Calculated properties

Q: What does PBE give for ordered Hf0.25Ti0.75O2 (C222, #21) (+2.4% axial strain in the [010] direction)?
A: The me* is 0.70 mₑ.

Task: estimate the PBE0 result for TiGe2O6 (C2, #5) (under biaxial strain of +0.75% in the (001) plane).
Answer: calculated band gap Eg 6.8 eV

Q: What does r2SCAN give for KScO2 (I4_1/amd, #141) (remark: doubtful: it includes the strain energy of another functional's geometry)?
A: The formation energy from the elements is -2.7 eV/atom.

Q: What does PBE give for TiNb3O8 (Immm) (remark: doubtful: it includes the strain energy of another functional's geometry)?
A: The formation energy from the elements is -2.7 eV/atom.

Task: estimate the PBEsol+D4 result for cubic LaAlO3 (Pm-3m) (-3% uniaxial strain along [001]).
Answer: energy difference ΔE with respect to the unstrained lattice 9.866 meV/atom and uniaxial stress (tension positive) -10.19 GPa

Task: estimate the PBEsol result for YAlO3 (R-3c, #167) (+1.12% [0001]/[1-100] shear strain).
Answer: mean nearest-neighbour (NN) spacing 1.954 angstrom, minimum first-shell coordination distance d_min of Y 2.227 angstrom and maximum distance from Y to its first-shell neighbors 2.235 angstrom

Q: What does LDA give for Li2FeNi3O8 (R-3m, #166) (under biaxial strain of +1.5% in the (0001) plane)?
A: The a-axis lattice constant is 5.689 angstrom, the cell length c is 13.48 angstrom, the density ρ is 4.927 g/cm^3, the mean nearest-neighbour (NN) spacing is 1.877 angstrom, the minimum first-shell coordination distance d_min of O is 1.864 angstrom and the maximum distance from O to its first-shell neighbors is 1.933 angstrom.

Q: What does rigid-ion Morse (force field) give for TiO2 (P6_3/mmc, #194)?
A: The V/N is 23 Å^3/atom.
Experimentally, TiO2 (P42/mnm) has a volume of 10.39 Å³/atom (diffraction).

Q: What does GW (G0W0@PBE) give for ordered Zr0.5Ti0.5O2 (I-4m2, #119) (under biaxial strain of -3% in the (001) plane)?
A: The calculated smallest direct gap is 4.498 eV.
Experimentally, unstrained Zr0.5Ti0.5O2 (alloy, Pbcn) has a band gap of 3.65 eV (diffuse reflectance at room temperature).

Q: What does PBEsol give for ordered Ge0.2Si0.8C (I-4, #82)?
A: The single-crystal elastic constant C13 is 132.4 GPa, the single-crystal elastic constant C33 is 377.3 GPa, the single-crystal elastic constant C44 is 232.2 GPa, the Hill-averaged Poisson ratio is 0.172, the empirical-model Hv is 27.09 GPa and the longitudinal wave speed cL in a polycrystal is 10.89 km s⁻¹.

Q: What does PBE+D3(BJ) give for GeS2 (P4_2/nmc, #137) (under biaxial strain of -4.5% in the (001) plane)?
A: The V/N is 21 Å^3/atom.
In experiments on unstrained GeS2 (I-42d), the volume is 22.88 Å³/atom (diffraction).

Q: What does PBE+D3(BJ) give for tetragonal BiOCl (P4/nmm, #129)?
A: The density ρ is 7.706 g/cm^3, the mean nearest-neighbour (NN) spacing is 2.579 angstrom, the a-axis lattice constant is 3.913 angstrom, the cell length c is 7.331 angstrom and the average nearest-neighbor distance at the 17-coordinate Cl site is 3.431 angstrom.
When it is measured, the density is 7.7 g/cm³ (bismoclite, calculated from X-ray cell) and a = 3.898, c = 7.395 Å (tetragonal).

Task: estimate the PBEsol result for ordered In0.75Ga0.25N (C2/m, #12) (under biaxial strain of +1.6% in the (001) plane).
Answer: maximum distance from Ga to its first-shell neighbors 2.329 angstrom and perpendicular strain ε⊥ along the (001) normal -1.094 %

Q: What does PBE+D3(BJ) give for Bi2Te3-type In2Te3 (under biaxial strain of +1.2% in the (0001) plane)?
A: The average DOS within approximately ±0.2 eV of the Fermi level is 0.277 states/eV per atom, the energy difference ΔE with respect to the unstrained lattice is 2.038 meV/atom and the mean biaxial stress (tension positive) is 0.867 GPa.

Task: estimate the PBEsol result for Ta2NbP3 (P-62c, #190) (remark: without LO-TO splitting).
Answer: maximum zone-center phonon frequency (no LO-TO splitting) 418 cm^-1

Q: What does PBEsol give for a sheet of ZrTiSe4 (-1% biaxial strain in its plane)?
A: The mean nearest-neighbour (NN) spacing is 2.568 angstrom, the thickness d from the bottommost to the topmost atom is 3.235 angstrom, the minimum first-shell coordination distance d_min of Se is 2.553 angstrom and the maximum distance from Se to its first-shell neighbors is 2.647 angstrom.